Simulation summary

## 2H-niobium diselenide
r2SCAN results
degree of current spin polarization (negative when minority-spin dominated): 0.00 %
minimum plasma energy ħω_p over all directions: 2.26 eV
largest principal value of the plasma frequency tensor: 3.35 eV
resistivity–mean free path product: 16.1 10⁻¹⁶ Ω m²
resistivity–mean free path product along the most favorable axis: 12.5 10⁻¹⁶ Ω m²
worst-axis ρλ product: 38.8 10⁻¹⁶ Ω m²

## TiMoC<sub>2</sub> (space group R-3m, No. 166)
r2SCAN results
incompressibility: 310 GPa

## α-germanium
HSE06 results
theoretical bandgap energy: 0.72 eV

## Ca6HfS8 (space group Fm-3m)
r2SCAN results
Debye sound velocity: 3.85 km/s
fastest elastic wave speed in any crystal direction: 6.17 km/s
min. single-crystal sound speed (all directions): 3.23 km/s
acoustic impedance Z (polycrystal): 18.1 MRayl
κ<sub>min</sub> (Cahill, 300 K): 0.77 W/m-K

## half-Heusler TiNiSb
r2SCAN results
V/N: 17.3 Å3/atom
expt.: volume 16.92 Å³/atom (diffraction)

## Ca3ZnAl (space group Cmcm), (010) surface
r2SCAN+rVV10 results
work function Φ: 2.94 eV

## zinc-blende CdSe (space group F-43m)
an independent-particle absorption spectrum (r2SCAN, shifted to HSE06's gap) results
photon energy at which the absorption coefficient reaches 1 μm⁻¹: 1.54 eV
independent-particle birefringence Δn in the long-wavelength limit: 0.000
polarization anisotropy of the absorption onset: 0.00 eV
static refractive index in the independent-particle approximation: 2.48
ε<sub>∞</sub> (IPA): 6.15
photovoltaic efficiency limit for an absorber thickness of 50 nm: 12.6 %
expt.: CdSe (P63mc): size of the birefringence 0.019 (single crystal, positive (ne > no)), refractive index 2.56 (low-intensity index), electronic permittivity 6.2

## Ca<sub>3</sub>CdO<sub>4</sub> (space group Cmmm, No. 65)
r2SCAN0 results
static k value: 13.5

## TlPr<sub>4</sub>Te<sub>3</sub> (space group I4/mmm, No. 139)
r2SCAN+rVV10 results
incompressibility: 60 GPa

## Dy<sub>4</sub>GaS<sub>2</sub>(0 2 3) slab (space group Cmcm, No. 63)
r2SCAN results
work function Φ: 3.04 eV

## Ti<sub>4</sub>SiN<sub>3</sub> (space group P6<sub>3</sub>/mmc, No. 194)
r2SCAN results
V/N: 10.9 Å3/atom

## TiTaN<sub>2</sub> (space group R-3m, No. 166)
r2SCAN results
V/N: 10.1 Å3/atom